When brannerite-type zinc metavanadate is calculated with HSE06, the computed least direct gap is 3.85 eV. When it is measured, the smallest direct gap is 2.6 eV (powder, diffuse reflectance).
We ran r²SCAN+U on cubic MgMnCr4O8 (F-43m) (remark: without LO-TO splitting) and found that its top optical phonon is 684 cm-1.